Q: What does DFT-r2SCAN give for Sr4MnO5 (space group Pmmm)?
A: The volume per atom is 15.7 Å3/atom.

Task: estimate the r²SCAN+rVV10 result for KCuSe (space group P21/c).
Answer: volume per atom 24.3 Å3/atom
In experiments on KCuSe (P63/mmc), the volume is 24.06 Å³/atom (diffraction).

Q: What does r²SCAN+rVV10 give for Sc2ZrAs2Se2 (space group C2/m)?
A: The volume per atom is 23.4 Å3/atom.

Q: What does r²SCAN+U give for Cs3NiO2(O2)2 (space group P-1)?
A: The volume per atom is 22.9 Å3/atom.